Task: estimate the HSE06 hybrid DFT result for Ba2SrPbPt2O6 [Cm] (-1.6% (010) biaxial strain) (remark: doubtful).
Answer: calculated smallest direct gap 2.537 eV

Task: estimate the optB88-vdW result for CsRbCdZrO4 [I-4].
Answer: conduction-band effective mass 0.52 mₑ

Q: What does PET-OMAD-S (machine-learned potential) give for LiTiPdAl [F-43m]?
A: The shear modulus (VRH average) is 60.26 GPa, the modulus of elasticity (Hill average) is 154.2 GPa, the c11 is 159.3 GPa, the c12 is 95.18 GPa, the c44 is 91.81 GPa and the Poisson's ratio (Voigt–Reuss–Hill average) is 0.280.

Task: estimate the LDA+SOC result for SbSAt [P21/m] (remark: doubtful).
Answer: conduction-band effective mass 0.12 mₑ

Task: estimate the r2SCAN+D3(BJ) result for MgIn2 [Cmmm].
Answer: average volume per atom 23.2 Å³ per atom

Task: estimate the r2SCAN meta-GGA result for Pd2In3 [P-3m1].
Answer: cell length a 4.548 Å, unit-cell parameter c 5.574 Å, mass density 9.268 g/cm^3 and mean distance to the closest neighbouring atom 2.756 Å
In experiments on it, a = 4.537, c = 5.508 Å.

Q: What does r2SCAN meta-GGA give for eta-AuSn4 [Ccce]?
A: The average volume per atom is 25.5 Å³ per atom.
Measurements on AuSn4 (Aea2) find a volume of 24.84 Å³/atom (diffraction).

Q: What does GGA-PBEsol give for CdZn2STeSe [C2]?
A: The average volume per atom is 24.8 Å³ per atom.

Task: estimate the GW (G0W0 from PBEsol) result for CsCdTlF4 [I4mm].
Answer: calculated energy gap 6.22 eV

Q: What does r2SCAN+D3(BJ)-ATM give for Li3Lu2ScTe6 [P-31m]?
A: The reciprocal of the direction-averaged inverse hole effective mass is 0.302 mₑ, the max. Γ phonon freq. (computed cell) is 291.2 cm⁻¹ and the alloy formation enthalpy from the P-3m1 parent compounds LiLuTe2 and LiScTe2 is 2.863 meV atom⁻¹.

Q: What does BEEF-vdW give for LaTi2Ni [P4/mmm]?
A: The wavenumber of the lowest-lying optical phonon at the Brillouin zone centre (negative if imaginary) is 83.51 cm⁻¹.

Task: estimate the SevenNet-0 (machine-learned potential) result for Mn3FeAl4 [P4/mmm] (+3% (110) biaxial strain) (remark: without LO-TO splitting).
Answer: highest-frequency Γ mode without LO–TO splitting 276 cm⁻¹

Q: What does WC give for Ti3Sn [Pm-3m] (+1.6% (001) biaxial strain)?
A: The mean density of states in a window of roughly ±0.2 eV centred on EF is 1.437 states/eV per atom, the mean Fermi speed is 1.998 10⁵ m/s, the total energy per atom referenced to zero strain is 0.633 meV atom⁻¹ and the mean in-plane stress (negative in compression) is 0.466 GPa.

Task: estimate the MS-PBEl result for BaSr2BPO3 [P63mc].
Answer: E_f -2.32 eV/atom

Q: What does r2SCAN meta-GGA give for SrZnAsH [P3m1]?
A: The reciprocal of the direction-averaged inverse hole effective mass is 0.430 mₑ.

Task: estimate the MACE-MPA-0 (machine-learned potential) result for Ca2ScNbO6 [Fm-3m].
Answer: wavenumber of the lowest-lying optical phonon at the Brillouin zone centre (negative if imaginary) -230.9 cm⁻¹

Task: estimate the GGA-PBEsol result for Cs2CaICl3 [Immm].
Answer: E_f -2.09 eV/atom

Q: What does HSE06 hybrid DFT give for SrAg4Zn [P-6m2] (remark: doubtful)?
A: The mean density of states in a window of roughly ±0.4 eV centred on EF is 0.323 states/eV per atom.

Task: estimate the GAM result for InGaAl2N4 [Pmm2] (remark: without LO-TO splitting).
Answer: highest-frequency Γ mode without LO–TO splitting 668 cm⁻¹

Task: estimate the SevenNet-l3i5 (machine-learned potential) result for NaHF2 [Pnnm].
Answer: average volume per atom 11.6 Å³ per atom
Measurements on NaHF2 (R-3m) find a volume of 11.98 Å³/atom (diffraction).

Task: estimate the r2SCAN meta-GGA result for BeCdSeTe [Pmm2] (+1.5% biaxial strain in the (100) plane) (remark: without LO-TO splitting).
Answer: highest-frequency Γ mode without LO–TO splitting 450 cm⁻¹

Q: What does HSE06+D3 give for SiSeS [P21]?
A: The average volume per atom is 25.9 Å³ per atom.

Q: What does N12 give for rock-salt CaO (+1.6% (111) biaxial strain)?
A: The total energy per atom referenced to zero strain is 4.673 meV atom⁻¹ and the mean in-plane stress (negative in compression) is 3.776 GPa.

Task: estimate the r2SCAN+D4 result for In3AlAs2P2 [P3m1] (remark: doubtful: it includes the strain energy of another functional's geometry).
Answer: E_f -0.41 eV/atom

Q: What does r2SCAN+D3(BJ) give for Pt5S3Se5Te2 [P3m1] (under 4 GPa)?
A: The volumetric strain is -8.762 %.

Task: estimate the PET-OMat-S (machine-learned potential) result for RhPt2Zn [I-4m2].
Answer: c44 98.44 GPa, Poisson's ratio (Voigt–Reuss–Hill average) 0.351, isotropic aggregate VP 4.356 km/s, transverse sound velocity vt of the polycrystalline aggregate 2.086 km/s and Debye temperature (elastic) 284.3 K

Q: What does GFN1-xTB (tight binding) give for Al3InP3Sb [Pmm2]?
A: The shear modulus (VRH average) is 27.35 GPa, the modulus of elasticity (Hill average) is 72.72 GPa, the max. Γ phonon freq. (computed cell) is 437.5 cm⁻¹, the alloy formation enthalpy from the Pmm2 parent compounds In4P3Sb and Al4P3Sb is -204.5 meV atom⁻¹, the Poisson's ratio (Voigt–Reuss–Hill average) is 0.329 and the empirically predicted hardness HV is 4.130 GPa.

Task: estimate the r2SCAN+D3(BJ) result for HfSn2S6 [R-3] (remark: without LO-TO splitting).
Answer: highest-frequency Γ mode without LO–TO splitting 331 cm⁻¹

Q: What does mBEEF give for Ta6PtAg [Pm-3]?
A: The E_f is -0.14 eV/atom.

Q: What does DFT-LDA give for InAlSb2 [P-4m2] (+1.6% (001) biaxial strain)?
A: The total energy per atom referenced to zero strain is 3.451 meV atom⁻¹ and the mean in-plane stress (negative in compression) is 1.100 GPa.

Q: What does r2SCAN meta-GGA give for NaIn2Br3 [Immm]?
A: The calculated energy gap is 1.79 eV.

Task: estimate the HSE12s result for RuN2 [Pnnm] (+3% uniaxial strain along [001]).
Answer: average volume per atom 8.9 Å³ per atom